Within GAM, the (11-20) surface of Ba4IrCuZn2 (P-6m2) (6.6 Å film) is found to have a work function Φ of 2.59 eV.
Within HSE06, the (100) surface of Cu2CdSiS4 (I-42m) (8.1 Å film) is found to have an IP of 6.45 eV.
Within PBEsol, a germanium substitutional on aluminum (Ge_Al) in rhombohedral Al3RhHf2 (No. 166) (8.33% Ge doping) is found to have an average DOS within approximately ±0.4 eV of the Fermi level of 0.752 states/eV per atom.
cubic NiBaSb (No. 198) was studied in HSE06, where its calculated electronic band gap equals 0.00 eV.
Within HSE06, a neutral Ge vacancy in LaZrNi2Ge2 (P-3m1) (24-atom cell, from the pure elements) (remark: doubtful: it includes the strain energy of another functional's geometry) is found to have a ΔEf of 3.34 eV.
A neutral gallium vacancy defect (Vac_Ga) (site 3 of 4) in orthorhombic Ga6P2As3Sb (No. 25) (supercell size: 24 atoms) was studied in HSE06, where its calculated maximum bandgap in the neighbourhood of the Fermi energy equals 0.874 eV and its calculated energy gap between occupied and unoccupied states equals 0.000 eV.
A germanium substitutional on silicon (Ge_Si) (6-fold site) in rhombohedral Ni3Si4 (No. 166) (1-in-16 replacement) was studied in HISS, where its average DOS within approximately ±0.4 eV of the Fermi level equals 0.224 states/eV per atom.
Within HSE06, S substituting for O (next to 2 Sn) in Ruddlesden-Popper Ba2SnO4 (I4/mmm) (1 in 20) is found to have a calculated maximum bandgap in the neighbourhood of the Fermi energy of 3.908 eV and a calculated energy gap between occupied and unoccupied states of 3.908 eV.
In experiments on undoped Y2O3 (Ia-3), the band gap is 5.8 eV. Within r²SCAN, Rh substituting for Y in A-type Y2O3 (P-3m1) (1 in 12) is found to have a calculated maximum bandgap in the neighbourhood of the Fermi energy of 2.228 eV and a calculated energy gap between occupied and unoccupied states of 2.228 eV.
As measured, bulk Nb2Se3 (P21/m) has a band gap of 0 eV (a metal, no gap). A 2D slab of trigonal Nb2Se3 (No. 156) (2-layer slab) was studied in r²SCAN, where its calculated electronic band gap equals 0.00 eV.
Within PBEsol, monoclinic ordered In0.6Ga0.4P0.8Sb0.2 (No. 8) is found to have a calculated direct gap Eg,dir of 0.321 eV.
Within PBEsol, the (010) face of orthorhombic Ag5Pd6Mg (No. 65) (t_film = 12.0 Å) is found to have a calculated electronic band gap of 0.00 eV.